DFT results

Crystal	Space group	Case	expt.	Functional	Remark	Ionization energy [eV]
antimonselite (Sb$_2$Se$_3$)	-	atomically thin sheet, number of layers: 2	Sb2Se3 (orthorhombic, Pbnm setting, Pnma): ionisation energy 5.13 eV ((100) face, XPS valence band edge and secondary electron cut-off)	rev-vdW-DF2	-	5.2
InAl4P3As2	R3m	(11-20) surface, 4.0 Å film	-	DFT-PBE	-	5.8
Ga2CS	R3m	(11-20) surface, 3.5 Å film	-	DFT-PBE	-	5.4
CdSe	-	(10-10) film, about 11 Å thick	-	DFT-PBE	-	5.7
SnCd$_2$O$_4$	-	(010)-oriented film, ≈10-Å-thick layer	-	hybrid DFT (HSE06)	-	6.9
GaInO$_3$ (0001) surface	R$\bar{3}$	film thickness 9.4 Å	-	vdW-DF-C09	-	6.5
Ga3Al2P5	R3m	(11-20) surface, 3.9 Å film	-	revPBE	-	5.6
InP	-	(110)-oriented film, ≈8-Å-thick layer	-	DFT (r2SCAN)	-	5.5
Al2InGa3Sb6	Cm	(010) surface, 19.7 Å film	-	LAK	-	4.8
Zn2SeS	P3m1	(11-20) surface, 3.9 Å film	-	DFT (r2SCAN)	-	6.4
α-GeSe	Pnma	sheet, 3 layers	GeSe (orthorhombic layered, Pnma): ionisation energy 5.48 eV (XPS)	DFT (LDA)	-	4.8
BiSbSe$_2$Te	R3m	atomically thin sheet, 1-layer	-	PBEsol+D3	-	5.4
SnSb$_2$S$_2$Te$_2$	-	neutral sulfur on the tellurium site (next to 3 Sb) in a sheet, in-plane strain ε$_{xx}$ = ε$_{yy}$ = -0.5%, 28 atoms per cell	-	hybrid DFT (HSE06)	doubtful	4.8
ZrSiO4	I-4m2	(100) surface, 7.4 Å film	-	DFT-PBEsol	-	5.8
beta-Si$_3$N$_4$ (0001) surface	-	film thickness 5.8 Å	-	vdW-DF-cx	-	6.2
InSbSeTe$_2$	-	atomically thin sheet	-	hybrid DFT (HSE06)	doubtful	5.8
rocksalt ZnO (0 0 1) surface	-	film thickness 10.7 Å	ZnO (P63mc): ionisation energy 7.3 eV (n-type, depends on adsorbed gases)	DFT-PBE	-	5.2
Cs2PtI6	Fm-3m	(111) surface, 13.0 Å film	-	DFT (r2SCAN)	-	5.7
TiInF$_4$ (1 1 0) surface	P$\bar{4}$3m	film thickness 7.2 Å	-	DFT-PBEsol	-	3.0
GaNaSe$_2$ (1 0 1) surface	I4/mcm	film thickness 4.9 Å	-	PBE+D3(BJ)	-	4.5
LiAsSe$_2$ (1 1 0) surface	C2/m	film thickness 16.2 Å	-	DFT (LDA)	-	5.2
SrF$_2$	-	(110)-oriented film, thickness of about 8 Å, with substitution of the outermost Sr by Pb	-	HSE06@PBE	-	7.2
Ga3AsSb2	Imm2	(010) surface, 12.9 Å film	-	PBEsol+D3(BJ)	-	4.5
PtBa$_2$H$_6$ (1 1 0) surface	Cmce	film thickness 10.9 Å	-	DFT-PBE	-	3.7